Calculated properties

With HSE06, we obtain for HgHfCl6 (R-3) a calculated band gap Eg of 3.45 eV.

Calculations on monoclinic RbAsS2 (Cc) (under biaxial strain of +1% in the (010) plane) with SCAN+rVV10 yield a calculated band gap Eg of 2.17 eV.

Calculations on KTaO3 (Pm-3m) (started as P4mm) with TM yield a calculated band gap Eg of 2.20 eV. In the lab, it shows a band gap of 3.5 eV (perovskite).

With PBEsol, we obtain for α-cristobalite SiO2 (P41212) (under biaxial strain of +2% in the (100) plane) a calculated band gap Eg of 5.52 eV. Measurements on unstrained SiO2 (phase not stated) find a band gap of 9.0 eV (indirect).

Calculations on YScAg (I4mm) with LAK yield a calculated band gap Eg of 0.00 eV.

With mBEEF, we obtain for tetragonal WTa2HfO10 (P4mm) a calculated band gap Eg of 1.90 eV.

Calculations on hexagonal SiC (P-6m2) (under uniaxial strain of -0.5% in the [11-20] direction) with GFN1-xTB (tight binding) yield a calculated band gap Eg of 2.26 eV. Experimentally, unstrained SiC (4H, P63mc) has a band gap of 3.25 eV (298 K).

Calculations on MgTiO3 (Cmcm) (on the lattice of MgGeO3) with HSE06 yield a calculated band gap Eg of 3.36 eV. Measurements on unstrained MgTiO3 (R-3) find a band gap of 3.7 eV (298 K).

Calculations on tetragonal Zn2CuNiPd2Ti2 (P-4m2) with HSE06 yield a calculated band gap Eg of 0.00 eV.

With PBEsol, we obtain for Ca2AuAl7 (P-4m2) a calculated band gap Eg of 0.00 eV.

With HISS, we obtain for tetragonal AlRhNi2 (P4/mmm) (constrained to the Pt2RhAl lattice) a calculated band gap Eg of 0.00 eV.

Calculations on orthorhombic Ca2SrBaO4 (Cmmm) with DD-r2SCANH yield a calculated band gap Eg of 5.36 eV.

Calculations on YAgNi (Imma) with HSE06 (remark: doubtful: it relaxed to a cell whose proportions differ from the given one's by over 8%) yield a calculated band gap Eg of 0.00 eV.

Calculations on B4P3Sb (P3m1) (+1% uniaxial strain along [1-100], other dimensions held) with PBEsol yield a calculated band gap Eg of 0.00 eV.

With r2SCAN+D3(BJ)-ATM, we obtain for orthorhombic ordered In0.75Ga0.25P (Pmm2) a calculated band gap Eg of 1.24 eV. When In0.75Ga0.25P (P63mc) is measured, the band gap is 1.6 eV (nanostructure, 10 K, photoluminescence assigned to band-to-band emission).

With r²SCAN, we obtain for MgO ([001]–[110] shear strain: +1.5%) a calculated band gap Eg of 5.62 eV. When unstrained MgO (rock-salt, Fm-3m) is measured, the band gap is 7.8 eV (approximate).

Calculations on orthorhombic Zn2Pt4ScYSr2 (C222) with HSE06 yield a calculated band gap Eg of 0.00 eV.

With mTASK, we obtain for trigonal Sr3SSe2 (P-3m1) a calculated band gap Eg of 4.27 eV.

Calculations on hexagonal HfVS4 (P-6m2) with rVV10 yield a calculated band gap Eg of 0.00 eV.

With HISS+SOC, we obtain for tetragonal NiRuMo2 (I4/mmm) a calculated band gap Eg of 0.00 eV.

Calculations on trigonal AlAg2Y3 (P-3m1) with HSE06 yield a calculated band gap Eg of 0.00 eV.

With PBEsol, we obtain for monoclinic Zn2HgCdMg2Te6 (P2) a calculated band gap Eg of 0.36 eV.

Calculations on monoclinic TiHfY2N2O4 (C2) with optB88-vdW+U yield a calculated band gap Eg of 2.20 eV.

Calculations on hexagonal InSH (P-6m2) (constrained to the LaSH lattice) with HISS yield a calculated band gap Eg of 0.00 eV.

Calculations on orthorhombic CdRbKFCl3 (Imm2) with DD-r2SCANH yield a calculated band gap Eg of 7.23 eV.

Calculations on orthorhombic ordered In0.25Ga0.75As (Pmm2) (under biaxial strain of -0.5% in the (010) plane) with r2SCAN+D4 yield a calculated band gap Eg of 0.67 eV. Measurements on In0.25Ga0.75As (alloy, F-43m) find a band gap of 1.18 eV (film, strained on GaAs, optical measurement).

Calculations on rhombohedral NbCsO3 (R3m) with vdW-DF2 yield a calculated band gap Eg of 3.11 eV.

With HSE06+D3(BJ), we obtain for triclinic GaAgP2Se2S4 (P1) a calculated band gap Eg of 1.79 eV.

Calculations on trigonal Hf2SSe2Te (P3m1) (under uniaxial strain of -0.75% in the [11-20] direction) with HSE06+D3(BJ) yield a calculated band gap Eg of 0.00 eV.

Calculations on hexagonal GaNbZrC (P63mc) with HSEsol+SOC yield a calculated band gap Eg of 0.00 eV.

Calculations on monoclinic Sc2Sr2O5 (C2/m) (pressure: 2.5 GPa) with mTASK yield a calculated band gap Eg of 5.13 eV.

With HSE06, we obtain for tetragonal TiScP2 (I41/amd) (constrained to the ScHfP2 lattice) a calculated band gap Eg of 0.00 eV.